Simulation summary

Crystal; Symmetry; System; Functional; Remark; Result; measured
InB5As2Sb4; P3m1; -; DFT (r2SCAN); -; "lattice constant a 3.745 Å; lattice constant c 18.71 Å; density 5.886 g/cm³; mean distance to the nearest neighbour 2.228 Å"; -
Cd₃SSe₂; R3; +1% equibiaxial strain in (0001); DFT (r2SCAN); -; "lattice constant a 7.491 Å; lattice constant c 20.75 Å; density 5.208 g/cm³; mean distance to the nearest neighbour 2.602 Å; shortest distance from Se to its first shell of neighbours 2.648 Å; longest distance from Se to its first shell of neighbours 2.682 Å"; -
CdSnGe₂O₇; C2; -1.6% equibiaxial strain in (001); DFT (LDA); -; "hole mass (harmonic mean over directions) 2.485 m_e; energy relative to the unstrained cell 3.056 meV/atom; mean in-plane stress, positive in tension -2.504 GPa"; -
TaVO₅; P2/m; -; MS2; doubtful; electron effective mass 0.74 electron masses; -
In5AlN6; P31m; -; DFT (PBEsol); doubtful: the gap is so narrow that the bands may be inverted; electron effective mass 0.04 electron masses; -
MnFeAlAs; P2₁; ε_[100] = +2%, uniaxial; DFT (PBEsol); -; volume 13 Å³ per atom; -
fcc Ag; -; -; DFT (PBE); -; volume 18 Å³ per atom; volume 17.06 Å³/atom (diffraction)
corundum-type Ga₂O₃; -; biaxially strained by +2% in the (0001) plane, cell otherwise fixed; PET-OMat-S (machine-learned potential); -; "energy relative to the unstrained cell 12.05 meV/atom; mean in-plane stress, positive in tension 9.125 GPa"; -
CdI2-type FeI₂; -; -; DFT (LDA); doubtful: it includes the strain energy of another functional's geometry; formation energy -0.3 eV per atom; formation enthalpy -0.35 eV/atom (298 K)
Sn7Ge; P-43m; -; DFT (PBE); -; volume 35 Å³ per atom; -
ordered In₀.₇₅Al₀.₂₅N; Pc; -; DFT (PBE); -; hole mass (harmonic mean over directions) 0.261 m_e; -
Hf₂WSiO₈; I-4m2; -; DFT (PBE); doubtful; density of states within about 0.4 eV of the Fermi level 0.448 states/eV per atom; -